Computed values

## Sr2NCl (space group R-3m)
DFT (PBEsol) results
cell parameter a: 3.847 angstrom
c: 20.92 angstrom
density: 4.176 g/cc
average distance from each atom to its closest neighbor: 2.716 angstrom
observed: a = 3.889, c = 20.898 Å (powder diffraction)